First-principles data

Cu₂TaTi (Fm3̄m) was studied in GGA-PBE (remark: without LO-TO splitting), where its highest Γ-point phonon frequency equals 224 cm⁻¹.
Within PBE+D3(BJ)-ATM, ordered Sc₀.₅In₀.₅N (P4/mmm) (+2% uniaxial strain along [001]) (remark: without LO-TO splitting) is found to have a highest Γ-point phonon frequency of 476 cm⁻¹.
Within PET-OMat-S+D3(BJ) (machine-learned potential), γ-InSe (R3m) (+1% uniaxial strain along [0001]) (remark: without LO-TO splitting) is found to have a highest Γ-point phonon frequency of 221 cm⁻¹. When unstrained InSe (γ (3R), R3m) is measured, the highest zone-centre phonon is 225 cm⁻¹ (single crystal, A1 nonpolar mode, Raman scattering).
Within PET-MAD-S 1.6+D3(BJ) (machine-learned potential), Pt₃S₂Se₄ (C2/m) (-1.6% biaxial strain in the (001) plane) (remark: without LO-TO splitting) is found to have a highest Γ-point phonon frequency of 322 cm⁻¹.
Ba₃O₉SnTi₂ (Cmmm) was studied in MACE-MPA-0 (machine-learned potential) (remark: without LO-TO splitting), where its highest Γ-point phonon frequency equals 694 cm⁻¹.
Within GGA-PBEsol, rock salt NTi (-1.5% uniaxial strain along [001]) (remark: without LO-TO splitting) is found to have a highest Γ-point phonon frequency of 583 cm⁻¹.
zinc-blende InSb (F-43m) (-1% uniaxial strain along [111]) was studied in r²SCAN (remark: without LO-TO splitting), where its highest Γ-point phonon frequency equals 176 cm⁻¹. Experiment gives unstrained InSb (zincblende, F-43m) a highest zone-centre phonon of 179.6 cm⁻¹ (300 K, polarized micro-Raman).
zinc blende AlAs (F4̄3m) (+2.25% biaxial strain in the (001) plane, other dimensions held) was studied in GGA-PBEsol (remark: without LO-TO splitting), where its highest Γ-point phonon frequency equals 336 cm⁻¹. When unstrained AlAs (zinc blende, F-43m) is measured, the highest zone-centre phonon is 363 cm⁻¹ (Raman).
Within r²SCAN, rock salt HV (remark: without LO-TO splitting) is found to have a highest Γ-point phonon frequency of 1039 cm⁻¹.
AsBiCa₄O (I4mm) was studied in DFT-LDA (remark: without LO-TO splitting), where its highest Γ-point phonon frequency equals 399 cm⁻¹.
Within SevenNet-l3i5 (machine-learned potential), TaCr2MoCN3 (P3m1) (remark: without LO-TO splitting) is found to have a highest Γ-point phonon frequency of 702 cm⁻¹.
GaInTe₄Zn (C2) was studied in GGA-PBEsol (remark: doubtful: it relaxed to a cell whose proportions differ from the given one's by over 8%; without LO-TO splitting), where its highest Γ-point phonon frequency equals 208 cm⁻¹.